We ran r2SCAN meta-GGA on HfWC2 (001) (I41/amd) and found that its E_surf is 1.36 J m⁻².
We ran r2SCAN+U on NiSn2F6 (Pa-3) and found that its shear elastic modulus is 12 GPa and its Young's modulus is 27 GPa.
When TaAsO4 (Pna21) is calculated with HSE06 hybrid DFT, the theoretical direct band gap is 4.49 eV and the theoretical energy gap including spin-orbit interaction is 4.48 eV.
When Fe3CoB8 (110) (Pm) is calculated with r2SCAN meta-GGA, the E_surf is 2.34 J m⁻².
We ran r2SCAN meta-GGA on FeNiRh2Zn2 (P-3m1) and found that its largest atom-resolved magnetic moment is 3.34 μB, its magnetization is 0.68 T, its abs(P(EF)) is 24 % and its energy change from FM to the most stable non-FM ordering is 68.3 meV per magnetic atom.
We ran r2SCAN meta-GGA on Lu8Hf6O23 (P1) (treated as non-magnetic) and found that its crystallographic density Dx is 9.92 g/cc and its cohesion energy is 7.49 eV atom⁻¹.
We ran r2SCAN meta-GGA on Ti2ON (I41/amd) and found that its enthalpy of formation is -2.27 eV atom⁻¹.
When LaTi3NbN5 (Pmmn) is calculated with GGA-PBEsol, the shear elastic modulus is 126 GPa and the Young's modulus is 323 GPa.
When Ba3Si4Te (Pnma) is calculated with r2SCAN meta-GGA, the magnetic moment per atom is 0.00 μ_B/atom.
When KAgF2 (P63/mmc) is calculated with HSE06 hybrid DFT, the theoretical direct band gap is 4.09 eV and the theoretical energy gap including spin-orbit interaction is 3.47 eV.
When an interstitial hydrogen atom (H(i)) in Sc3O4F (Cmc21) is calculated with r2SCAN, against HSE06's band edges, the position of the defect's donor level below E_CBM is 2.38 eV, the acceptor ionisation energy (EA − EV) is 4.16 eV, the distance of the deepest charge transition level from the closer band edge is 2.38 eV and the ΔE_form(H_i, q = +1, EF = E_VBM) for a H2 gas reservoir is -2.52 eV.
When BeGa2SiAs4 (I-4) is calculated with HSE06 hybrid DFT, the magnetic moment per atom is 0.00 μ_B/atom.
When the (101) surface of KNaLa2V2O8 (P21/m) is calculated with r2SCAN meta-GGA, the ionization potential is 2.08 eV.
We ran r2SCAN meta-GGA on MgGa2GeP4 (Pc) and found that its magnetic moment per atom is 0.00 μ_B/atom.
We ran DFT-LDA on Zr5In12Sn3 (132) (I4/m) and found that its E_surf is 1.06 J m⁻².
We ran r2SCAN+rVV10 on Hf6AgHg (Pm-3) and found that its compression modulus is 123 GPa.
When TlPbRu2O7 (010) (Imma) is calculated with r2SCAN meta-GGA, the work function φ is 5.30 eV.
We ran r2SCAN meta-GGA on FeNi2 (P2/m) and found that its magnetic moment per atom is 1.42 μ_B/atom. Measurements on FeNi2 (alloy, Fm-3m) find a saturation moment per atom of 1.444 μB (2 K, SQUID).
When Ca4Ta2O9 (P21/c) is calculated with HSE06 hybrid DFT, the theoretical E_gap is 5.59 eV.
When 2H-SnS2 (P-3m1) is calculated with vdW-DF-cx, the enthalpy of formation is -0.45 eV atom⁻¹. As measured, SnS2 (P-3m1) has a formation enthalpy of -40 kcal/mol (berndtite).
We ran r2SCAN+rVV10 on Na12Ag3GaCl16 (Im-3m) and found that its enthalpy of formation is -1.78 eV atom⁻¹.
When TlGaTi4O10 (I4/m) is calculated with r2SCAN meta-GGA, the compression modulus is 137 GPa.
We ran DD-r2SCANH with spin-orbit coupling on Ca3CdO4 (I4/mmm) and found that its Eg^dir − Eg (DD-r2SCANH) is 0.85 eV.
When CsNaIn2O4 (R-3m) is calculated with r2SCANh, the mean atomic volume is 14.5 A^3/atom.
We ran r2SCAN+rVV10 on Ba3SiO5 (I4/mcm) (face: (0 0 1)) and found that its E_surf of the energetically most favourable (001) termination is 0.99 J m⁻².
We ran r2SCAN meta-GGA on the (311) surface of ZrCu4Ag (F-43m) and found that its r²SCAN adsorption energy E_ads of molecularly adsorbed CH4 is -0.24 eV.
We ran r2SCAN+U on BaPb2F6 (Immm) and found that its magnetic moment per atom is 0.00 μ_B/atom.
When CsK2Ag2H4I4F5 (P-42m) is calculated with r2SCAN meta-GGA, the compression modulus is 17 GPa.
When Mo3Pd25In4 (Fm-3m) (compare: mixture) is calculated with RPBE, the RPBE equilibrium volume is 16.33 A^3/atom, the ΔEf (RPBE) is -0.226 eV atom⁻¹ and the highest RPBE on-site magnetic moment is 0.36 μB.
We ran r2SCAN meta-GGA on an interstitial hydrogen atom (H(i)) in LuMg7 (P-43m) and found that its binding energy Eb of one inserted H atom is 0.95 eV, its V(host + one H atom) − V(host) is 1.7 Å3 and its change in total cell magnetisation on addition of one hydrogen atom is 0.00 μB.
We ran r2SCAN+U on NiMo2O7 (P21) and found that its compression modulus is 29 GPa.
When ScHf8TiN12 (C2/m) is calculated with DFT-LDA, the mean atomic volume is 11.7 A^3/atom.